| formula | symmetry | case | theory | remark | calculated smallest valence-to-conduction band gap at the same k-point [eV] | measured |
|---|---|---|---|---|---|---|
| I2InNaO6 | Pc | +1.5% biaxial strain in the (001) plane, other dimensions held | HSE06@PBE | - | 1.804 | - |
| GeIn3SbS7 | P3m1 | - | r2SCAN meta-GGA | - | 1.010 | - |
| HfTiI8 | C2 | - | HSE06 hybrid DFT | - | 1.937 | - |
| ordered K2Se0.25S0.75 | Pm-3m | - | PBE+D3(BJ) | - | 2.362 | - |
| beta-InSe | - | - | PBE0 | - | 1.691 | band gap 1.27 eV (300 K, optical absorption) |
| ordered Sn0.125Si0.875 | Amm2 | - | HSE06@PBE | doubtful: the step to a band edge, which was taken from another method's bands, may not hold here | 0.824 | - |
| ordered Ga0.5Al0.5As | P-4m2 | -1.5% biaxial strain in the (001) plane | GW (G0W0@PBE) | - | 1.886 | - |
| CuAu-ordered Ga0.5Al0.5N | P-4m2 | - | HSE03 | - | 3.940 | - |